We ran WC on Cs₂SeF₂Cl₄ [I4/mmm] and found that its electron effective mass is 0.89 m0. We ran PET-OMat-S+D3(BJ) (machine-learned potential) on Cd4Zn4S7Se [P3m1] and found that its incompressibility is 63 GPa. When hcp cadmium [P6₃/mmc] is calculated with GGA-PBEsol (remark: doubtful), the electronic density of states near the Fermi level (within about 0.2 eV) is 0.224 states/eV per atom and the average v_F is 13.35 10⁵ m/s. We ran rev-vdW-DF2 on SrBa₃N₄Br₂ [P1] (same cell size and shape as Ba₃SrN₄I₂) and found that its electronic density of states near the Fermi level (within about 0.2 eV) is 0.528 states/eV per atom. When YSbO₃ [R3m] is calculated with MACE-MPA-0 (machine-learned potential), the incompressibility is 71 GPa. When MgPtPd2 [P4/mmm] is calculated with HSE12s, the incompressibility is 154 GPa. We ran GGA-PBEsol on Hf2TiS3 [P-62c] and found that its speed of sound (shear waves, polycrystal) is 3.434 km/s and its θ_D^el is 450.1 K. When PbGe₉ [Cm] is calculated with MACE-MPA-0 (machine-learned potential), the formation enthalpy is 0.08 eV atom⁻¹. When IrAl7 [Cmmm] is calculated with LDA, the calculated bandgap energy is 0.00 eV. When ZnCo₂Fe [Fm3̄m] is calculated with vdW-DF-cx, the min. optical phonon freq. at Γ (imag. as negative) is 218.5 cm^-1. When Sr4Ti3O10 (I4/mmm) is measured, the band gap is 3.39 eV (film, 49.3 nm, in the basal plane, ellipsometry and reflectivity). When Sr4Ti3O10 [I4/mmm] (+1.6% biaxial strain in the (110) plane) is calculated with HSE06, the calculated bandgap energy is 3.24 eV. We ran HSE06 on CoSn [P21/m] and found that its volume is 15.4 Å3/atom. When Sc₂OSeF₂ [R3̄m] is calculated with r²SCAN, the volume is 13.2 Å3/atom. When ZrNaO₃ [C2/m] is calculated with LDA, the formation enthalpy is -2.88 eV atom⁻¹. When CuNiCo [Imm2] is calculated with MACE-MPA-0 (machine-learned potential), the incompressibility is 174 GPa. We ran LDA on InHf₄LiC₂ [P6̄m2] (remark: doubtful: it includes the strain energy of another functional's geometry) and found that its formation enthalpy is -0.56 eV atom⁻¹. When TaW4 [R-3m] (+2% biaxial strain in the (11-20) plane) is calculated with PET-OMAD-S (machine-learned potential) (remark: without LO-TO splitting), the highest-frequency Γ mode without LO–TO splitting is 189 cm^-1. We ran GGA-PBEsol on CuTiZr [P4/nmm] and found that its volume is 16.7 Å3/atom. When SnCoMn₂ [F4̄3m] (ε_biax = +1% in the (111) plane) is calculated with SCAN (remark: doubtful: the run may have ended in a false, metastable or unconverged electronic or spin state), the spin polarization ratio near the Fermi energy is 47.13 % and the maximum site-projected spin moment is 3.827 μB. When BaTiO3 (R3m) is measured, the volume is 12.85 Å³/atom (diffraction). We ran r2SCAN+D3(BJ)-ATM on rhombohedral barium titanate [R3m] and found that its volume is 12.9 Å3/atom. When Cd₂Mg₂Ca [I4/mmm] is calculated with HSE06, the min. optical phonon freq. at Γ (imag. as negative) is 70.81 cm^-1. We ran PBEsol+D3(BJ) on Ag₅Ba [F4̄3m] and found that its electronic density of states near the Fermi level (within about 0.2 eV) is 0.635 states/eV per atom. We ran r2SCAN+SOC on ZrHfCa₂SbP₃ [Pm] (ε_biax = +0.5% in the (001) plane) and found that its electronic density of states near the Fermi level (within about 0.2 eV) is 0.138 states/eV per atom. When NbCr2C2N [Amm2] is calculated with HSE06, the calculated bandgap energy is 0.00 eV.